Simulation summary

| formula | space group | case | functional | remark | result | measured |
|---|---|---|---|---|---|---|
| spinel trihafnium tetranitride | - | - | WC | - | volume 13 Å^3/atom | Hf3N4 (I-43d): volume 10.75 Å³/atom (diffraction) |
| Ga1 N2 Y1 | P3m1 | - | MACE-MPA-0 (machine-learned potential) | - | volume 15 Å^3/atom | - |
| Bi1 Sc1 Se1 Te2 | - | two-dimensional crystal, +4.8% uniaxial strain along the shortest lattice vector, other dimensions fixed | HSEsol | - | calculated band-gap energy 1.3 eV | - |
| Eu1 Pb1 Te2 | R-3m | +1.6% [0001] uniaxial strain | PBE | - | total magnetic moment per atom 1.8 μ_B/atom | - |
| Li5V2O6 | Cc | - | PBE+U | - | E_form -2.3 eV atom⁻¹ | - |
| Mn3 Sb2 Ta3 | Pmm2 | +2.4% (010) biaxial strain, out-of-plane dimension fixed | PBE | - | total magnetic moment per atom 0.7 μ_B/atom | - |
| La2 O4 Pt1 | I4/mmm | - | PBEsol | - | ρ_calc 8.711 g/cm3; mean nearest-neighbour (NN) spacing 2.215 Å; cell parameter a 4.031 Å; unit cell dimension c 12.60 Å; average Pt-site bond length (4 nearest neighbors) 2.015 Å | - |
| VTaC2 | P4/mmm | - | r2SCAN | - | E_form -0.6 eV atom⁻¹ | - |
| Cu1 Ni3 Zn4 | I4/mmm | biaxially strained by -0.8% in the (001) plane | r2SCAN | - | relative change in the (001) interplanar spacing 1.232 % | - |
| cobalt(II) tantalate | C2/m | biaxially strained by -2.4% in the (001) plane | CHGNet 0.3.0 (machine-learned potential) | - | strain energy E_s 8.959 meV per atom; avg. in-plane stress (+ = tension) -4.699 GPa | - |
| KScHf2O6 | I-42m | - | PBE+U | - | calculated band-gap energy 3.2 eV | - |
| Re2 S1 Se3 | - | two-dimensional crystal, same cell size and shape as Ta2Se3S | MS2 | - | average DOS within approximately ±0.2 eV of the Fermi level 0.666 states/eV per atom; spin polarization near E_F 6.92 %; maximum local spin moment 0.208 μ_B | - |
| rutile titanium(IV) oxide | - | +2% [001] uniaxial strain | GFN1-xTB (tight binding) | - | softest optical mode frequency at q = 0 (negative if unstable) -201.9 cm^-1 | - |
| Cd3Se2Te | Cmc21 | -1.2% uniaxial strain along [100] | HSE06@PBE | - | calculated band-gap energy 1.4 eV | - |
| potassium metaantimonate | Pnma | - | PET-OMAD-S (machine-learned potential) | doubtful | volume 13 Å^3/atom | KSbO3 (R-3): volume 15.11 Å³/atom (diffraction) |
| BiAgO2 | R-3m | - | PBEsol | - | isotropic shear modulus μ (Hill approximation) 16.93 GPa; Hill Young's modulus E_H 48.02 GPa; elastic stiffness coefficient c11 121.9 GPa; elastic stiffness coefficient c12 62.26 GPa; elastic stiffness coefficient c13 90.04 GPa | - |